Computed values

| compound | space group | case | theory | result | expt. |
|---|---|---|---|---|---|
| HfTe | Pnma | - | DFT (r2SCAN) | density 10.58 g/cm³; energy above competing phases 57 meV/atom; states at Fermi level 0.33 per eV per atom | - |
| NiPtF6 | R-3 | - | r²SCAN+U, at 300 K with vibrations | volume at 300 K with vibrations by r2SCAN+U 12.20 Å³ per atom | volume = 12.00 Å³/atom (diffraction) |
| scheelite SrWO4 | I41/a | - | G0W0 with the Bethe-Salpeter equation (from r²SCAN) | calculated optical gap by G0W0 and the Bethe-Salpeter equation 5.19 eV; energy of the lowest direct exciton by G0W0 and the Bethe-Salpeter equation 5.19 eV; calculated binding energy of the exciton that the optical gap counts 1.87 eV | - |
| TiAsTe | Immm | - | r²SCAN+rVV10, Reuss's bound at 300 K | Reuss bulk modulus at 300 K by r2SCAN 84.9 GPa | - |
| alpha-Ga2O3 | R-3c | (0001) surface | DFT (r2SCAN) | ionization energy 7.01 eV | - |
| KY2CuS4 | Cmcm | - | DFT (r2SCAN) | density 3.73 g/cm³; energy above competing phases -23 meV/atom; cohesive energy 5.03 eV/atom | - |
| zinc-blende aluminium arsenide | F-43m | - | hybrid DFT (HSE06) | calculated least direct gap 2.85 eV; density 3.69 g/cm³; energy above competing phases -615 meV/atom | smallest direct gap = 3.13 eV (Γ point), density = 3.7 g/cm³ |
| chalcopyrite zinc silicon diarsenide | I-42d | - | DFT (r2SCAN) | bulk modulus 77 GPa | - |
| vanadium diphosphide | C2/m | - | the RPA on the bulk modulus (on r²SCAN's orbitals) | bulk modulus by the RPA 154 GPa | - |
| Hf3GaC | Cmcm | - | DFT (r2SCAN) | net moment 0.00 μB/atom | - |
| lithium barium orthophosphate | P63 | - | DFT (r2SCAN) | energy of formation -2.93 eV/atom | - |
| Mg2Si5N8 | Cc | - | DFT (r2SCAN) | bulk modulus 165 GPa | - |
| barium metaborate | R3c | - | DFT (r2SCAN) | shear modulus 12 GPa; Young's modulus 33 GPa | shear modulus = 11 GPa (β), Young's modulus = 30 GPa (β) |
| Fe15GaGe4 | R-3m | - | DFT (r2SCAN) | energy of formation -0.02 eV/atom | - |
| V2SnC MAX phase | P63/mmc | double counting: fixed, bands: pbesol, kelvin: 600 | PBEsol+DMFT at 600 K with a fixed double counting, paramagnetic | paramagnet's gap by DMFT 0.0 eV; mass enhancement by DMFT 1.27; electronic heat capacity coefficient γ by DMFT, per formula unit 8.6 mJ/(mol K²); paramagnet's largest lasting local moment along one axis by DMFT 0.23 μB; largest instantaneous local moment along one axis by DMFT 1.82 μB | - |
| (012) Ag2I3Br surface | P-1 | - | r²SCAN+rVV10 | surface energy 0.30 J/m2 | - |
| Li3Ca2Ni3N3 | P2/m | double counting: following, bands: r2scan, kelvin: 600 | r²SCAN+DMFT at 600 K | magnetic ions' share of the states at the poorer edge of the gap by DMFT, taken as 0 if there is no gap or a wide band sets it 0.00 % | - |
| chalcopyrite AgGaSe2 | I-42d | - | DD-r²SCANH with spin-orbit coupling | calculated band gap 1.57 eV | band gap = 1.83 eV (direct) |
| (112) D022 titanium trialuminide surface | - | - | DFT (r2SCAN) | work function 4.21 eV | - |
| (11-23) ScPt2B surface | P6222 | - | DFT (r2SCAN) | surface energy 2.02 J/m2 | - |
| AlSbO3 | R-3 | - | hybrid DFT (HSE06) | calculated least direct gap 4.74 eV | - |
| ZrGe2O6 | P42/mnm | - | DFT (r2SCAN) | shear modulus 121 GPa; Young's modulus 310 GPa | - |
| Zr4IrGa | P4/mcc | - | DFT (PBEsol) | shear modulus 29 GPa; Young's modulus 82 GPa | - |
| Sc2SeS | R3m | - | DFT (r2SCAN) | shear modulus 62 GPa; Young's modulus 153 GPa | - |
| Ca2GaSbS5 | Pnma | - | r²SCAN+rVV10 | volume 23.2 Å³/atom | - |
| LuThSe2 | R-3m | - | DFT (r2SCAN) | volume 24.2 Å³/atom | - |
| Fe3Co4Al | P4/mmm | (112) surface | DFT (r2SCAN) | work function 4.86 eV | - |
| Mn3Al4Si2 | C2 | - | DFT (r2SCAN) | density 4.69 g/cm³; energy above competing phases 95 meV/atom; cohesive energy 3.92 eV/atom; states at Fermi level 0.42 per eV per atom | - |
| rock-salt lithium chloride | - | - | r²SCAN+rVV10 | volume 16.4 Å³/atom | volume = 17.00 Å³/atom (diffraction) |
| SiH | P-3m1 | - | derived from diffusion Monte Carlo on cohesion (with LDA's fixed nodes) and from the RPA on formation and cohesion (on r²SCAN's orbitals) | shortfall of the RPA's cohesive energy 0.14 eV per atom | - |
| SbTeBr | P3m1 | - | diffusion Monte Carlo on cohesion (with LDA's fixed nodes) | cohesive energy by diffusion Monte Carlo 2.50 eV per atom | - |
| Mg4TeS3 | Pm-3m | - | the RPA on formation and cohesion (on r²SCAN's orbitals) | cohesive energy by the RPA 3.44 eV per atom; formation energy by the RPA -1.45 eV per atom | - |